Compound, Symmetry, Case, measured, Theory, Remark, Result
Hg₂Pb₂SeTe₃, "Cm, no. 8", -, -, DFT (PBEsol), doubtful: it relaxed to a cell whose proportions differ from the given one's by over 8%, volume per atom 33.0 Å^3/atom
C4H6N2S2Sn, Pmmn, -, -, HSE06+D3, -, computed Eg^dir 5.063 eV
CeCu2BiO2Se2, P4mm, -, -, hybrid DFT (HSE06), -, magnetic moment 0.12 μB per atom
CrRu2MgZn, Pmmn, +1.5% biaxial strain in the (100) plane, -, hybrid DFT (HSE06), -, DOS within ~0.4 eV of EF 0.301 states/eV per atom; strain-induced change in total energy 3.388 meV per atom; mean in-plane stress σ∥ (positive = tensile) 2.709 GPa
Ga₂OSr₆, "Fm-3m, no. 225", -, -, r²SCAN+rVV10, -, DOS within ~0.2 eV of EF 1.174 states/eV per atom
α-PbO2-type O₂Sn, "Pbcn, no. 60", -1.5% biaxial strain in the (100) plane, "O2Sn (Pbcn): band gap = 3.74 eV (film, optical transmission)", SOGGA, -, computed band-gap energy 1.35 eV
C₃H₁₂AlN, "R3m, no. 160", -, -, RS-DDH, -, computed band-gap energy 8.66 eV
Cu₅Ir, "Cmmm, no. 65", -, -, N12, -, DOS within ~0.2 eV of EF 0.468 states/eV per atom
Co₇CuNb₃Ti, "R3m, no. 160", -, -, MACE-MPA-0 (machine-learned potential), -, bulk modulus B0 209 GPa
Zn3HgSe2Te2, Amm2, -, -, Stillinger-Weber (force field), -, wavenumber of the lowest-lying optical phonon at the Brillouin zone centre (negative if imaginary) 59.08 1/cm
Au₃Ta₅, "P4/mmm, no. 123", -, -, hybrid DFT (HSE06), without LO-TO splitting, highest-frequency Γ mode without LO–TO splitting 188 1/cm
As₄Mg₂SiSn, "I-4, no. 82", -1% biaxial strain in the (100) plane, -, BLYP+D3(BJ), -, me* 0.11 m₀